First-principles data

DFT-r2SCAN run on NaAgPtF6 (space group No. 149) (remark: without LO-TO splitting) finished: top zone-centre optical mode = 569 cm⁻¹
DFT-HSE06 run on CaZr2Ni2 (space group No. 139) (remark: without LO-TO splitting) finished: top zone-centre optical mode = 248 cm⁻¹
GFN1-xTB (tight binding) run on 3C-carborundum, biaxially strained by -0.5% in the (111) plane (remark: without LO-TO splitting) finished: top zone-centre optical mode = 698 cm⁻¹; vs expt.: unstrained SiC (3C (zinc blende), F-43m): highest zone-centre phonon = 797.5 cm⁻¹ (292 K, FTIR reflectance)
MACE-MPA-0 (machine-learned potential) run on CsLiCdO2 (space group No. 12) (remark: without LO-TO splitting) finished: top zone-centre optical mode = 459 cm⁻¹